Computed values

DFT (r2SCAN) gives UTiNb2O10 (Fddd) a lattice thermal conductivity in its best direction at 300 K by the Boltzmann equation in r2SCAN of 3.18 W/(m K).
r²SCAN+rVV10 gives monoclinic ZnCu2SiTeSe3 (Cm) a shear modulus of 30 GPa and a Young's modulus of 79 GPa.
r²SCAN+rVV10 predicts that Sc2Si2O7 (P21/c) has a bulk modulus of 163 GPa.
DFT (r2SCAN) gives tetragonal Cu3Ca2Si5 (P-4m2) a net moment of 0.00 μB/atom.
DFT (r2SCAN) gives the monoclinic InCa2PN4(101) surface (P2_1) a surface energy of 0.93 J/m2.
DFT (r2SCAN) gives orthorhombic CaTeO4 (Pbcn) a density of 4.65 g/cm³, an energy above competing phases of -50 meV/atom and a cohesive energy of 4.59 eV/atom.
r²SCAN+rVV10 gives orthorhombic Co2Si a net moment of 0.50 μB/atom.
r²SCAN+U gives orthorhombic CrBiO3 a free path beyond which half of the heat is carried at 300 K by the Boltzmann equation in r2SCAN+U of 1.6 nm and a share of the heat-carrying phonons' scattering that is by four-phonon collisions at 300 K by the Boltzmann equation in r2SCAN+U of 36.7 %.
isotropic Eliashberg theory in r²SCAN gives Mg2CdIn5 (Pbam) a superconducting temperature by isotropic Eliashberg theory in r2SCAN, with any correction for spin-orbit coupling of 1.9 K.
hybrid DFT (HSE06) predicts that HgP (Pa-3) has a calculated band gap of 0.75 eV.
r²SCAN, for the best-conducting or the mean polarisation gives hexagonal Ti4GeC3 (P6_3/mmc) (remark: above a zero of ε1 at 0.63 eV that is too damped to count) an energy of the lowest plasmon for the best-conducting or the mean polarisation of 12.57 eV.
the Hubbard-I limit (on PBEsol, with multiplets scaled to measurement) predicts that monoclinic SnTbO3Cl (C2/m) has a f ion's valence in the Hubbard-I limit of 3 and an energy to bring an electron from the filled bands into the f shell, in the Hubbard-I limit of 6.6 eV.
DFT-PBEsol predicts that tetragonal Ga3AuNd (I4mm) (remark: 4f levels left out) has a calculated band gap of 0.00 eV.
r²SCAN+rVV10 predicts that Sr4BiI5 (C2/m) has a calculated band gap of 1.64 eV.
r²SCAN+U predicts that monoclinic V3GaO9 (C2/m) has a static permittivity of 25.1.
DFT (r2SCAN) gives orthorhombic Cu3Sr2O5 (Cmmm) a density of 5.63 g/cm³, an energy above competing phases of 7 meV/atom and a cohesive energy of 4.65 eV/atom.
hybrid DFT (HSE06) gives Cu2CdSiSe3S (Cm) a lattice thermal conductivity in its best direction at 300 K by the Boltzmann equation in HSE06 of 3.44 W/(m K).
AMSET without the carriers' screening of phonons (r²SCAN's bands fitted to HSE06's, with spin-orbit coupling) predicts that Rb2ZrTe3 (P21/c) has a mobility of electrons at 600 K by AMSET of 7 cm²/(V s), a peak power factor with electrons at 600 K by AMSET of 4.2 μW/(cm K²), a Seebeck coefficient with 10¹⁹ electrons per cm³ at 600 K by AMSET of -394 μV/K, a peak figure of merit with electrons at 600 K for an assumed lattice of 0.22, a mobility of electrons at 600 K by AMSET along the second-best axis of 2 cm²/(V s) and a rate at which polar phonons scatter electrons in the pure crystal at 600 K of 321.3 per ps.
DFT (r2SCAN) gives rhombohedral Cu3YTe3 (R-3) an energy of formation of -0.61 eV/atom.
hybrid DFT (HSE06) gives orthorhombic VHfO4 (Cmmm) a calculated band gap of 2.61 eV.
Boltzmann equation in r²SCAN predicts that Al2WO6 (P-31m) has a share of the lattice thermal conductivity that is tunnelling between modes at 300 K by the Boltzmann equation in r2SCAN of 1.57 %, a ratio of the best direction's lattice thermal conductivity to the worst's at 300 K by the Boltzmann equation in r2SCAN of 1.21, a lattice thermal conductivity in r2SCAN at 300 K in the worst direction of 21.4 W/(m K), a mean width of the phonons, as a share of their frequency, at 300 K by the Boltzmann equation in r2SCAN of 0.84 % and a mean lattice thermal conductivity at 300 K by the Boltzmann equation in r2SCAN of 22.84 W/(m K).
DFT (r2SCAN) gives double perovskite WMnBa2O6 a largest atomic moment of 4.18 μB, a magnetisation of 0.00 T and a lead of parallel spins over the best other order of -16 meV per magnetic atom. As measured, it has an ordered moment of 4.5 μB (for Mn, give or take 0.1, at 2 K, by neutron diffraction, on a powder).
DFT (r2SCAN) gives tetragonal AuZr2 (I4/mmm) a resistivity times mean free path of 20.3 10⁻¹⁶ Ω m², a resistivity times mean free path, along the best axis of 19.6 10⁻¹⁶ Ω m², a resistivity times mean free path, along the worst axis of 21.6 10⁻¹⁶ Ω m² and a spin polarisation of the current, negative for the minority spin of 0.00 %.
DFT (r2SCAN) predicts that trigonal ordered Mg0.5Zn0.5O (P3m1) has a lattice thermal conductivity in its best direction at 300 K by the Boltzmann equation in r2SCAN of 51.38 W/(m K) and a rise in the lattice thermal conductivity in r2SCAN at 300 K with one isotope of each element of 8.94 %.
vdW-DF-cx predicts that tetragonal MgCsP (P4/nmm) has a calculated band gap of 1.31 eV.
AMSET without the carriers' screening of phonons (r²SCAN's bands fitted to HSE06's, with spin-orbit coupling) predicts that rhombohedral Bi2SeS2 (R-3m) has a mobility of electrons at 300 K by AMSET of 206 cm²/(V s), a peak power factor with electrons at 300 K by AMSET of 3.2 μW/(cm K²), a Seebeck coefficient with 10¹⁹ electrons per cm³ at 300 K by AMSET of -117 μV/K, a peak figure of merit with electrons at 300 K for an assumed lattice of 0.09, a mobility of electrons at 300 K by AMSET along the second-best axis of 284 cm²/(V s) and a rate at which polar phonons scatter electrons in the pure crystal at 300 K of 48.5 per ps. As measured, Bi2SeS2 (Pnma) has an electron mobility of 21.1 cm²/(V s) (polycrystal, 99% dense, 6e+18 carriers per cm³, 295 K, Hall mobility, van der Pauw Hall effect).
DFT (r2SCAN) predicts that cubic GaVMn2 (Fm-3m) has a shear modulus of 67 GPa and a Young's modulus of 165 GPa.
r²SCAN+rVV10 gives orthorhombic Zr3O3N2 (Cmcm) a volume of 14.2 Å³/atom.
hybrid DFT (HSE06) predicts that huanzalaite (WMgO4) has a calculated least direct gap of 4.93 eV. Measurements on it find a band gap of 4.06 eV (wolframite, direct, optical absorption).
r²SCAN, quasi-harmonic to first order gives D03 AlFe3 a mean linear thermal expansion at 300 K by r2SCAN of 12.43 10⁻⁶/K, a mean linear thermal expansion from 300 to 1000 K by r2SCAN of 13.2 10⁻⁶/K, a mean Grüneisen parameter at 300 K by r2SCAN of 1.74 and a thermal pressure coefficient at 300 K by r2SCAN of 5.47 MPa/K. In experiments on it, the linear thermal expansion coefficient is 19 10⁻⁶/K (DO3).
r²SCAN+U gives CuV2O6 (P-1) a density of 3.93 g/cm³ and an energy above competing phases of -6 meV/atom.
Boltzmann equation in r²SCAN predicts that cubic Cr4InNiSe8 (F-43m) has a share of the lattice thermal conductivity that is tunnelling between modes at 300 K by the Boltzmann equation in r2SCAN of 2.24 % and a mean width of the phonons, as a share of their frequency, at 300 K by the Boltzmann equation in r2SCAN of 0.64 %.